Computed values

| Crystal | Symmetry | Case | Functional | V/N [Å³ per atom] | experiment |
|---|---|---|---|---|---|
| HfO4Si | F-43m, cubic | - | r²SCAN | 23.2 | HfO4Si (I41/amd): volume = 10.73 Å³/atom (diffraction) |
| Li2O6TaV | R3, rhombohedral | - | LDA | 9.6 | - |
| O8SiSn2Ti | P-1, triclinic | - | MACE-MPA-0 (machine-learned potential) | 10.8 | - |
| SnWS5 | I4mm | - | GGA-PBE | 33.9 | - |
| W7Mo | C2/m | +1.5% biaxial strain in the (001) plane | EAM (force field) | 16.2 | - |
| BiGe2Sb3Te8 | R3m, rhombohedral | - | optB88-vdW | 33.5 | - |
| MoSSeTi | P3m1, trigonal | ε_[11-20] = +0.75%, uniaxial | PET-OMAD-S (machine-learned potential) | 15.1 | - |
| CrGa4 | Im-3m | - | PET-OMat-S (machine-learned potential) | 18.2 | - |
| Zr6MnTe2 | P-62m | +3% biaxial strain in the (10-10) plane | PET-OMat-S (machine-learned potential) | 22.0 | - |
| rock-salt BaSe | - | P = 0.5 GPa | PET-OMat-S (machine-learned potential) | 36.9 | BaSe (Fm-3m) at ambient pressure: volume = 35.94 Å³/atom (diffraction) |
| ordered MnNi2In0.5Ga0.5 | R-3m, rhombohedral | ε_[1-100] = -1.2%, uniaxial | GGA-PBEsol | 12.4 | - |
| Cd2HgTe3 | Imm2, orthorhombic | - | Stillinger-Weber (force field) | 33.9 | - |